DFT results

* trigonal Zn₂AsBr (space group P3m1, no. 156): PET-MAD-S 1.6 (machine-learned potential) lowest optical-branch frequency at the BZ center (negative for an imaginary mode) 49.51 cm^-1
* CsAuTe (space group Pmma), -3.6% biaxial strain in the (001) plane, other dimensions held: PBEsol (remark: doubtful) static dielectric constant 10.6
* ZrTiCN (space group P4/mmm): WC electronic density of states near the Fermi level (within about 0.2 eV) 0.295 states/eV per atom, mean carrier speed at the Fermi energy 6.669 10⁵ m/s
* tetragonal Mn₃PtO (space group P-4m2, no. 115), -0.8% uniaxial strain along [110]: r2SCAN magnetization M 0.00 μB per atom
* rhombohedral Mg₂CdZn₅Te₈ (space group R3m, no. 160): LAK average electron effective mass 0.13 m_e
* trigonal In₄P₃Sb (space group P3m1, no. 156): PBE modulus of rigidity (Hill average) 24.22 GPa, isotropic Young's modulus in the Voigt–Reuss–Hill (VRH) scheme 62.75 GPa, C11 84.01 GPa, C12 39.67 GPa, C13 27.30 GPa, C33 104.0 GPa
* Li3ZnSn (space group R3m), +3.6% uniaxial strain along [0001]: PBE mean lateral strain ε_lat -0.198 %
* rock-salt ZrN (space group Fm-3m): PBEsol bulk modulus 270 GPa; vs experiment: bulk modulus 248 GPa
* orthorhombic Pd₈Ge₃Si (space group Pmm2, no. 25), at 4 GPa: LAK electronic density of states near the Fermi level (within about 0.4 eV) 0.397 states/eV per atom
* Mg2CdZnO4 (space group P3m1), P3m1 order with 10% unlike pairs: PBE ρ_calc 4.509 g/cc, mean nearest-neighbor separation 2.014 Å, unit-cell edge length a 3.360 Å, lattice parameter c 21.88 Å
* rhombohedral In₂Ga₃P₅ (space group R3m, no. 160), -0.75% biaxial strain in the (0001) plane: PBEsol unit-cell edge length a 3.939 Å, lattice parameter c 49.02 Å, ρ_calc 4.490 g/cc, mean nearest-neighbor separation 2.384 Å, minimum first-shell distance around In 2.478 Å, maximum first-shell bond length around indium 2.539 Å
* CrTi3HfN5 (space group I4mm): PET-OMat-S (machine-learned potential) lowest optical-branch frequency at the BZ center (negative for an imaginary mode) 93.86 cm^-1
* GeSi4 (space group R3m): PBEsol volume 20.5 Å³ per atom
* tetragonal CaCdF₄ (space group P4/mmm, no. 123), on the lattice of CaMgF4: PBE static dielectric constant 6.1
* TaWMo2 (space group P2/m): PBE electronic density of states near the Fermi level (within about 0.2 eV) 0.413 states/eV per atom, mean carrier speed at the Fermi energy 7.331 10⁵ m/s
* tetragonal InS (space group I4/mcm, no. 140), at 2 GPa: PBE (remark: doubtful: the gap is so narrow that the bands may be crossed or inverted) calculated direct gap Eg,dir 0.022 eV; vs experiment: InS (orthorhombic, Pnnm) at ambient pressure: smallest direct gap 2.58 eV (single crystal, 10 K, optical absorption)